Computed values

Task: estimate the PET-OMat-S (machine-learned potential) result for trigonal ordered In0.5Ga0.5Sb [P3m1] (remark: without LO-TO splitting).
Answer: highest optical phonon frequency at Γ 190 cm⁻¹

Task: estimate the PBEsol result for hexagonal Mo3Sn [P6_3/mmc].
Answer: formation energy 0.14 eV atom⁻¹

Q: What does r2SCAN+rVV10 give for trigonal CSi7 [P3m1]?
A: The DOS near E_F (about ±0.2 eV) is 0.066 states/eV per atom.

Q: What does r2SCAN give for monoclinic Ga4ScAlN6 [Cm] (ε = -3.6% along [001], all other strain components zero)?
A: The mean nearest-neighbour (NN) spacing is 1.914 Å, the minimum first-shell distance around Al is 1.856 Å and the maximum distance from Al to its first-shell neighbors is 1.908 Å.

Task: estimate the rSCAN result for hexagonal ordered ScGa0.5Al0.5O3 [P-6m2].
Answer: theoretical E_g^dir 4.031 eV

Q: What does PBEsol give for Mg10GeBi [C2] (at 4.5 GPa)?
A: The theoretical band-gap energy is 0.00 eV.

Q: What does PBEsol give for tetragonal CoNiSi4 [P4/mmm] (-3% equibiaxial strain in (001))?
A: The cell volume per atom is 12.4 Å³/atom.

Q: What does r2SCAN+rVV10 give for trigonal TiMo3Se4Te4 [P3m1]?
A: The theoretical band-gap energy is 0.00 eV.

Task: estimate the r2SCAN result for C15 Al2La.
Answer: cell volume per atom 22.3 Å³/atom

Q: What does PBE give for rhombohedral CrFeO3 [R-3] (uniaxially strained by +2.4% along [0001])?
A: The magnetic moment per atom is 0.40 μB per atom.

Q: What does PBE give for monoclinic ordered NiGe0.125Si0.875 [Pm] (uniaxially strained by +4.5% along [100])?
A: The theoretical band-gap energy is 0.00 eV.

Task: estimate the vdW-DF-C09 result for monoclinic ordered AlAs0.875Sb0.125 [Pm].
Answer: harmonic mean of the directional hole effective masses 0.305 m0

Task: estimate the PBE+U result for orthorhombic Eu2Pt5Pd2In16 [Cmmm].
Answer: magnetic moment per atom 0.58 μB per atom

Task: estimate the EAM (force field) result for Fe4Co3 [R3] (at 10 GPa).
Answer: cell volume per atom 10.7 Å³/atom

Task: estimate the TPSS result for monoclinic ordered Si0.5Ge0.125Sn0.375 [P2].
Answer: theoretical band-gap energy 0.00 eV

Q: What does PBEsol give for Sr3ReH7 [P63/mmc] (-1.5% uniaxial strain along [0001])?
A: The average lateral strain is 0.419 %.

Task: estimate the PBE result for ZnMnTe2 [P-3m1] (remark: not the ground state).
Answer: DOS near E_F (about ±0.2 eV) 0.520 states/eV per atom, average Fermi velocity 4.113 10⁵ m/s, spin polarization near E_F 0.63 % and maximum site-projected spin moment 4.025 μ_B

Q: What does PBEsol give for tetragonal BaSc2ZrO6 [I-42m]?
A: The lattice parameter along the a axis is 5.593 Å, the c lattice constant is 8.154 Å, the mass density is 5.397 g/cm3 and the mean nearest-neighbour (NN) spacing is 2.140 Å.

Task: estimate the PBE result for wurtzite AlN [P63mc] (at 9 GPa).
Answer: static relative permittivity 8.4
When AlN (hexagonal, P63mc) at ambient pressure is measured, the static permittivity is 8.5.

Task: estimate the PET-OMAD-S (machine-learned potential) result for ε-TiH2 [I4/mmm].
Answer: cell volume per atom 7.0 Å³/atom
In experiments on it, the volume is 7.25 Å³/atom (diffraction).

Task: estimate the rev-vdW-DF2 result for rhombohedral ordered Sc2Se0.5Te2.5 [R-3m].
Answer: cell volume per atom 28.2 Å³/atom

Task: estimate the LDA result for tetragonal ordered Ga0.5Al0.5P [P-4m2] (-1.6% equibiaxial strain in (100)).
Answer: harmonic mean of the directional hole effective masses 0.269 m0

Task: estimate the PBEsol result for tetragonal Na3V6N11 [P4bm] (uniaxially strained by -2% along [100]).
Answer: harmonic mean of the directional hole effective masses 1.652 m0, strain energy per atom 1.257 meV per atom and applied uniaxial stress (σ > 0 for tension) -1.428 GPa

Q: What does PBE give for orthorhombic ordered NiGe0.5Si0.5 [Pmc2_1] (ε = +3% along [001], all other strain components zero) (remark: doubtful)?
A: The strain energy per atom is 8.564 meV per atom.